We ran mBEEF on manganese mononitride (MnN) (space group I4/mmm) and found that its density of states within about 0.4 eV of the Fermi energy is 0.301 states/eV per atom and its maximum local spin moment is 3.450 Bohr magnetons. In experiments on MnN (theta-MnN, tetragonally distorted NaCl type, I4/mmm), the ordered moment is 3.3 μB (for Mn, 300 K, neutron powder diffraction).
We ran HSE on VNa2KSe4 (space group I-42m) and found that its volume per atom is 29.9 Å^3/atom.
When GaIn5As3Sb3 (space group Pmm2) (under biaxial strain of -0.75% in the (100) plane) is calculated with GGA-PBEsol, the volume per atom is 30.1 Å^3/atom.
We ran HSE on FeTi2N (space group P6_3/mmc) and found that its theoretical band-gap energy is 0.00 eV.
When Al2GaP3 (space group Cc) is calculated with SevenNet-0 (machine-learned potential), the volume per atom is 20.9 Å^3/atom.
When Nb2WSi3C6 (space group P3m1) (+2% uniaxial strain along [1-100]) is calculated with HSE, the density of states within about 0.4 eV of the Fermi energy is 0.196 states/eV per atom.
We ran HSE06+D3(BJ) on Pt3TiS3Te4Se (space group Cm) (under biaxial strain of +2.4% in the (100) plane) and found that its theoretical band-gap energy is 0.00 eV.
We ran PET-OMat-S (machine-learned potential) on Hg3Cd3S2Te4 (space group P3m1) and found that its bulk modulus B_0 is 38 GPa.
When Al4CuAg2 (space group R3m) (under biaxial strain of -1% in the (0001) plane) is calculated with MACE-MPA-0 (machine-learned potential), the strain energy is 1.371 meV per atom and the average in-plane stress (σ_xx + σ_yy)/2 (tensile > 0) is -1.425 GPa.
We ran r²SCAN+D4 on demicheleite-(I) (BiSI) (space group Pnma) and found that its average electron effective mass is 0.36 m₀.
We ran GGA-PBEsol on NbTiBa2O6 (space group P4/mmm) ([100]–[001] shear strain: +1.12%) and found that its density of states within about 0.2 eV of the Fermi energy is 0.205 states/eV per atom, its strain energy is 0.522 meV per atom and its shear component of the stress tensor is 1.142 GPa.
When Ti6N6TeS2 (space group P-31m) is calculated with GGA-PBEsol, the lowest q = 0 optical phonon frequency ν_opt (minus sign if imaginary) is -101.2 cm⁻¹.
When NiPtBi3 (space group P21/m) (at 2 GPa) is calculated with HSE, the theoretical band-gap energy is 0.00 eV.
We ran HSE on InGa2Ag3SeS5 (space group P1) and found that its theoretical band-gap energy is 1.88 eV.
We ran GGA-PBEsol on ZnPd2Y (space group P6_3/mmc) and found that its density of states within about 0.2 eV of the Fermi energy is 0.458 states/eV per atom and its energy relative to the Pmma phase is -119.7 meV per atom.
We ran MS0 on SnOsTaLi (space group F-43m) and found that its average electron effective mass is 0.40 m₀.